Computed values

Compound  Space group  System  Method  Computed band gap [eV]  experimental value
rock-salt CaTe  Fm-3m  at 1.5 GPa  GW (G₀W₀@HSE06)  3.07  CaTe (Fm-3m) at ambient pressure: optical gap = 4.1 eV